First-principles data

As measured, CuBr (F-43m) has a C11 of 43.5 GPa, a C12 of 34.9 GPa and a C44 of 14.7 GPa. Calculations on gamma-CuBr (F-43m, cubic) with PBE+D3 yield a shear modulus (VRH average) of 8.92 GPa, a Hill Young's modulus E_H of 25.29 GPa, an elastic tensor component C11 of 57.89 GPa, an elastic tensor component C12 of 48.55 GPa and an elastic tensor component C44 of 13.72 GPa.
Calculations on NbPtS4 (P2/m) with PBE+D3(BJ) yield a formation energy of -0.64 eV atom⁻¹.
With PET-MAD-S 1.6 (machine-learned potential), we obtain for trigonal ZnSiN2 (P3m1, trigonal) (+1% equibiaxial strain in (11-20)) (remark: without LO-TO splitting) a highest optical phonon frequency at Γ of 1008 1/cm.
With DFT-PBE, we obtain for HfSSe (R3m) (+1% uniaxial strain along [1-100]) an electron effective mass m* of 0.28 m₀.
With DFT-PBEsol, we obtain for a 2D slab of GaN an electron effective mass m* of 0.25 m₀.
With DFT-PBE, we obtain for V3Mn2Ga6 (Pmmn) a largest on-site spin moment of 2.450 Bohr magnetons.
Calculations on monoclinic Ta5NbC2N4 (Cm, monoclinic) with DFT-r2SCAN yield a mean atomic volume of 11.7 Å³/atom.
With optB88-vdW, we obtain for cubic CsRbAl2Cl6 (F-43m, cubic) (in the CsRbTl2Cl6 lattice) a theoretical bandgap of 3.03 eV.
Calculations on tetragonal ZrHfN2 (P4/mmm, tetragonal) with PW91 yield a density of states within about 0.2 eV of the Fermi energy of 0.303 states/eV per atom and a Fermi-surface average of v_F of 10.35 10⁵ m/s.
Calculations on rhombohedral CuGaO2 (R3m, rhombohedral) with DFT-r2SCAN (remark: doubtful: it includes the strain energy of another functional's geometry) yield a formation energy of -1.17 eV atom⁻¹.
As measured, Ge (Fd-3m) has a volume of 22.64 Å³/atom (298 K, diffraction). Calculations on hexagonal-diamond Ge (P6_3/mmc, hexagonal) with GFN1-xTB (tight binding) yield a mean atomic volume of 24.3 Å³/atom.
With PET-OMat-S (machine-learned potential), we obtain for rhombohedral TiWVC2 (R3m, rhombohedral) (remark: without LO-TO splitting) a highest optical phonon frequency at Γ of 674 1/cm.
Calculations on rhombohedral NiHgAl4 (R-3m, rhombohedral) (-2% equibiaxial strain in (0001)) with DFT-PBEsol yield a strain perpendicular to the (0001) plane of 2.176 %.
With rev-vdW-DF2, we obtain for orthorhombic SnGe5 (Imm2, orthorhombic) (+1.6% equibiaxial strain in (100)) a density of states within about 0.2 eV of the Fermi energy of 0.072 states/eV per atom, a ΔE vs. the undeformed cell of 4.616 meV/atom and an average in-plane stress (tensile positive) of 1.738 GPa.
With DFT-r2SCAN, we obtain for monoclinic Mg2MnSe3 (C2/m, monoclinic) a largest on-site spin moment of 4.380 Bohr magnetons.
As measured, NbN (Fm-3m) has a C44 of 117 GPa (295 K, neutron scattering), a Poisson's ratio of 0.26 (sound velocity) and a Debye temperature of 363 K (calorimetric, heat capacity). As measured, NbN (hexagonal epsilon-NbN, P63/mmc) has a longitudinal speed of sound of 8.77 km/s (ceramic, 300 K, ultrasonic interferometry) and a transverse speed of sound of 4.91 km/s (ceramic, 300 K, ultrasonic interferometry). With DFT-PBEsol, we obtain for NbN (Fm-3m) an elastic tensor component C44 of 79.94 GPa, a Hill-averaged Poisson ratio of 0.321, a v_L (polycrystal) of 7.828 km/s, a transverse sound velocity v_t of the polycrystalline aggregate of 4.023 km/s and an elastic Debye temperature θ_D of 612.7 K.
With GLLB-SC, we obtain for a sheet of Ga3TeSeS an electron effective mass m* of 0.23 m₀.
With DFT-r2SCAN, we obtain for trigonal TaV2MoCN3 (P3m1, trigonal) (+1.2% equibiaxial strain in (0001)) a mean atomic volume of 9.8 Å³/atom.
With r2SCAN+rVV10, we obtain for orthorhombic Mo2S3Se (Pmn2_1, orthorhombic) (remark: doubtful: it includes the strain energy of another functional's geometry) a formation energy of -0.97 eV atom⁻¹.
Calculations on trigonal Al2CS (P3m1, trigonal) with revTPSS yield a mean atomic volume of 15.5 Å³/atom.
With HSE06@PBE, we obtain for monoclinic CdSnSi2O6 (C2/c, monoclinic) (under biaxial strain of +2.4% in the (001) plane, other dimensions fixed) a theoretical bandgap of 3.92 eV.
Calculations on hexagonal Ba2Hf2Se3Te3 (P-6m2, hexagonal) with DFT-PBE (remark: doubtful) yield a mean atomic volume of 32.3 Å³/atom.
With SCAN, we obtain for rhombohedral Hf3Mo2N5 (R-3m, rhombohedral) a density of states within about 0.2 eV of the Fermi energy of 0.415 states/eV per atom.
Calculations on VFe2Al (I4/mmm) (on the lattice of MnFe2Al) with DFT-PBEsol yield an elastic tensor component C44 of 155.0 GPa, a Hill-averaged Poisson ratio of 0.250, a v_L (polycrystal) of 8.118 km/s, a transverse sound velocity v_t of the polycrystalline aggregate of 4.685 km/s and an elastic Debye temperature θ_D of 697.3 K.